Simulation summary

Calculations on the Mg5Pt2 (001) surface [#15] (7.5 Å film) with hybrid DFT (HSE06) yield a work function of 3.88 eV.

With MACE-MPA-0 (machine-learned potential), we obtain for Ba2SrFe2SnO9 [#164] a Voigt–Reuss–Hill shear modulus of 67.21 GPa, a Young's modulus E in the Hill approximation of 170.3 GPa, a C11 of 216.3 GPa, a C12 of 78.66 GPa, a C13 of 71.35 GPa and a C33 of 219.5 GPa.

With r2SCAN+SOC, we obtain for a neutral vacancy on the iridium sublattice (V_Ir) in LaIrIn4 [#51] (24-atom cell, from the pure elements) (remark: doubtful: it includes the strain energy of another functional's geometry) a defect formation enthalpy ΔHf of 1.40 eV.

With hybrid DFT (HSE06), we obtain for RbZnAuTe2 [Cmme] a computed E_gap of 2.17 eV.

Calculations on CaBi2O6 [#162] with SCAN yield an average volume per atom of 14.8 Å³ per atom.

With DFT (r2SCAN), we obtain for the Pb2SnS3 (010) surface [#44] (8.8 Å film) an ionization energy of 3.78 eV.

With optB86b-vdW, we obtain for the Ru2CuAl3 (100) surface [#129] (10.6 Å film) (remark: doubtful: it includes the strain energy of another functional's geometry) a surface formation energy of 2.04 J m⁻².

Calculations on the InGaAl3Sb5 (11-20) surface [#160] (4.4 Å film) with DFT-PBEsol yield an ionization energy of 5.02 eV.

With DFT (r2SCAN), we obtain for Rh substituting for Si in zinc-blende SiGe [F-43m] (1 in 16) a substitutional energy of 0.93 eV.

With vdW-DF-C09, we obtain for a neutral La interstitial in La13Zn2 [P-1] (30-atom cell) a density of states within about 0.4 eV of the Fermi energy of 1.352 states/eV per atom.

With DFT (r2SCAN), we obtain for Heusler TiNi2Sn an average volume per atom of 14.0 Å³ per atom. When it is measured, the volume is 14.11 Å³/atom (diffraction).

Calculations on the (001) surface plane of YP5 (yttrium pentaphosphide) [#11] (15.5 Å film) with r2SCAN+rVV10 yield a work function of 3.90 eV.

With TM, we obtain for YAG (yttrium aluminum garnet) [#230] (remark: doubtful: it includes the strain energy of another functional's geometry) a formation energy from the elements of -3.40 eV per atom. In the lab, it shows a formation enthalpy of -7177 kJ/mol (298 K, calorimetry).

With DFT (r2SCAN), we obtain for ZrRu2Si2 [I4/mmm] an average volume per atom of 15.5 Å³ per atom.

With PBEsol+DMFT, we obtain for the PtFeO2 (11-20) surface [#166] (5.6 Å film) a largest screened d-shell local moment in the paramagnetic phase of 4.716 μB and a highest instantaneous on-site magnetic moment of the d electrons of 4.744 μB.

Calculations on RbKCaH4 [#107] with OFR2 yield an average electron effective mass of 0.84 mₑ.